Within HSE06@PBE, the (100) surface of HInO2 (Pmn21) (10.0 Å film) is found to have a computed E_g of 3.04 eV. Experiment gives HInO2 (Pmn21) an optical gap of 3.7 eV (at an unstated temperature, by diffuse reflectance, on a powder). A neutral missing Mg atom (VMg) in wurtzite MgO (oxygen-rich, 48 atoms/cell) was studied in DFT-r2SCAN, where its formation energy equals 3.69 eV. Within DFT (LDA), a neutral missing N atom (VN) (site 2 of 6) in In2AlN3 (#156) (48-atom cell, chemical potentials of the pure elements) (remark: doubtful: it includes the strain energy of another functional's geometry) is found to have a formation energy of 3.67 eV. Within DFT-HSE06, w-BN is found to have a computed E_g of 6.54 eV. As measured, BN (phase not stated) has a band gap of 6.4 eV (300 K, indirect). The (110) surface of L10 FeNi (P4/mmm) (3.5 Å film) was studied in DFT-PBEsol, where its electronic density of states near the Fermi level (within about 0.2 eV) equals 1.032 states/eV per atom, its spin polarization near E_F equals -65.88 % and its highest spin moment of any atom equals 2.840 μ_B. Within MACE-MPA-0+D3(BJ) (machine-learned potential), Ga substituting for Si in ZnAl2SiO6 (P-3m1) (1 in 4) is found to have an energy of substitution of 0.87 eV. Within HSE06@PBE, Na2SO4-V(0 1 0) (t_film = 11.9 Å) is found to have a valence band maximum below the vacuum level of 7.85 eV. Within DFT-PBE, a Se-on-N substitution (SeN) (site 6 of 8) in ordered Ge1.5Si1.5N4 (#6) (substitution level 1/16) (remark: doubtful) is found to have a ΔV_atom/V_atom of 1.291 %. Cu substituting for Pt in BaPtSb (P-6m2) (1 in 8) was studied in DFT-PBE (remark: doubtful), where its electronic density of states near the Fermi level (within about 0.4 eV) equals 0.504 states/eV per atom. A neutral O interstitial (O_i) in α-CaF2 (calcium-rich, 24 atoms/cell) was studied in PBE+D2 (remark: doubtful: it includes the strain energy of another functional's geometry), where its formation energy equals 3.15 eV. Within DFT-r2SCAN, InGaAlP3 (#44) (remark: doubtful) is found to have an effective mass of electrons of 0.37 m₀. Within DFT-PBE, LiGa3 (#221) is found to have a cell volume per atom of 17.0 Å^3/atom. anhydrite (CaSO4) (#63) was studied in DFT (LDA), where its cell volume per atom equals 12.0 Å^3/atom. Measurements on it find a volume of 12.72 Å³/atom (diffraction). The (100) surface of AlNbO4 (Cmmm) (9.5 Å film) was studied in DFT-PBEsol, where its work function Φ equals 6.58 eV. A neutral Sn vacancy in Ag6AlSn (Pmm2) (32-atom cell, from the pure elements) was studied in DFT-PBE (remark: doubtful), where its formation energy equals 0.96 eV. The (010) surface of TiPtSi2 (Pmn21) (16.4 Å film) was studied in DFT-r2SCAN, where its work function Φ equals 4.13 eV. Within rVV10, LaRhSi3(1 0 0) (#107) (t_film = 12.7 Å) is found to have a work function Φ of 4.05 eV. Within DFT-PBE, a 2D sheet of HfSn2Te5Se (remark: doubtful) is found to have a work function Φ of 5.13 eV. Within RPBE, ScGa2AlO6 (#146) (remark: doubtful) is found to have a hole eff. mass (directional harmonic avg.) of 2.024 m₀. Within PBE+D3, Cs2SnGeCl6 (P4/mmm) is found to have a heat of formation of -1.57 eV/atom. An Al-on-Si substitution (AlSi) in TiSiO4 (#187) (substitution level 1/6) was studied in PW91 (remark: doubtful: the moment doesn't fit the electron count, so bands are partly filled on this k-mesh), where its net spin magnetization integrated over the cell equals 0.779 μ_B and its highest spin moment of any atom equals 0.153 μ_B. Within r2SCAN+D3(BJ), N substituting for O (2-fold site) in CuAlSnO4 (Imma) (12.5% N) is found to have an electronic density of states near the Fermi level (within about 0.4 eV) of 0.174 states/eV per atom, a spin polarization near E_F of -91.40 %, a net spin magnetization integrated over the cell of 1.055 μ_B and a highest spin moment of any atom of 0.352 μ_B. orthorhombic BaCl2(0 1 0) (#62) (t_film = 4.7 Å) was studied in DFT-r2SCAN, where its E_vac − E_CBM equals 1.80 eV. A neutral Cs vacancy (site 2 of 2) in Cs3P2Cl9 (P-3m1) (28-atom cell) was studied in DFT-PBEsol, where its computed widest DOS gap near the Fermi level E_F equals 1.673 eV and its computed energy gap between occupied and unoccupied states equals 0.000 eV. Within LAK, an I-on-S substitution (IS) in ZrPtSSe3 (#156) (substitution level 1/4) (remark: doubtful) is found to have an electronic density of states near the Fermi level (within about 0.4 eV) of 0.217 states/eV per atom. A 2D sheet of WTe2 was studied in PBEsol+SOC, where its valence band maximum below the vacuum level equals 4.48 eV. Within TPSS, InGaAlSb3 (#1) is found to have a computed widest DOS gap near the Fermi level E_F of 0.309 eV and a computed energy gap between occupied and unoccupied states of 0.309 eV. Sb4SeS3I4 (#6) was studied in PBE+D3(BJ), where its heat of formation equals -0.54 eV/atom. A 2D sheet of orthorhombic GeSe (2-layer stack) was studied in rev-vdW-DF2, where its E_vac − E_CBM equals 3.72 eV. As measured, GeSe (Pnma) has an electron affinity of 4.27 eV (ionisation energy less the band gap). Within DFT-PBE, L10 FePt(1 0 1) (t_film = 4.4 Å) is found to have a work function Φ of 4.76 eV. A sheet of Cr3AlO4Cl4 (Amm2) (1 layer) was studied in DFT-r2SCAN, where its total magnetic moment per atom equals 0.75 Bohr magnetons per atom. A 2D sheet of GeBiSbTe4 (#160) (1L) was studied in rev-vdW-DF2 (remark: doubtful), where its E_vac − E_CBM equals 4.99 eV.